Computed values

- cubic AlSb in F-43m, at a pressure of 3 GPa: GLLB-SC calculated smallest direct gap 2.924 eV; vs measured: AlSb (zincblende, F-43m) at ambient pressure: smallest direct gap = 2.22 eV
- rhombohedral perovskite NbKO3, +4.5% [11-20] uniaxial strain: DD-r²SCANH calculated smallest direct gap 5.384 eV
- rhombohedral BiK2CsF6 in R3, at a pressure of 3 GPa: HSE06 calculated smallest direct gap 6.238 eV
- tetragonal GaInCu2S4 in I-4: HSE06 calculated smallest direct gap 1.712 eV
- trigonal AlNaS2 in P-3m1: LDA calculated smallest direct gap 3.117 eV
- trigonal Ga2InSc3N6 in P3m1: r²SCAN+SOC calculated smallest direct gap 1.448 eV
- tetragonal SnCu2BeSe4 in I-42m, using the BeCu2SnS4 cell parameters: r2SCAN calculated smallest direct gap 0.233 eV
- rhombohedral BSe in R-3m, under biaxial strain of -1% in the (0001) plane: HSE06+D3(BJ) calculated smallest direct gap 4.056 eV
- SnSi3 in P-4m2: PBEsol (remark: doubtful: the gap is so narrow that the bands may be crossed or inverted) calculated smallest direct gap 0.404 eV
- trigonal AlB5N6 in P3m1, at a pressure of 2.5 GPa: HSE06 calculated smallest direct gap 6.396 eV
- In5Al3Sb8 in Cm: PBEsol calculated smallest direct gap 0.239 eV
- rhombohedral ZnHgCa2S4 in R3m: r²SCAN+D4 calculated smallest direct gap 1.434 eV
- open-framework Si (Si24), +1.6% [010] uniaxial strain: HSE06 calculated smallest direct gap 1.157 eV, energy relative to the unstrained cell 3.276 meV/atom, uniaxial stress, positive in tension 3.025 GPa; vs measured: unstrained Si (Cmcm): smallest direct gap = 1.51 eV (single crystal, optical absorption)
- InGaAl4N3P3 in Cm, +3% uniaxial strain along [100], other dimensions held: HSE06 calculated smallest direct gap 0.963 eV, energy relative to the unstrained cell 9.166 meV/atom, uniaxial stress, positive in tension 6.110 GPa
- cubic MgTe in F-43m, under biaxial strain of -2% in the (111) plane: WC calculated smallest direct gap 2.330 eV; vs measured: unstrained MgTe (F-43m): band gap = 3.5 eV (quoted in the Experimental column of Table 1)
- M'-TaLuO4, under biaxial strain of +1.2% in the (100) plane: HSE06 calculated smallest direct gap 6.136 eV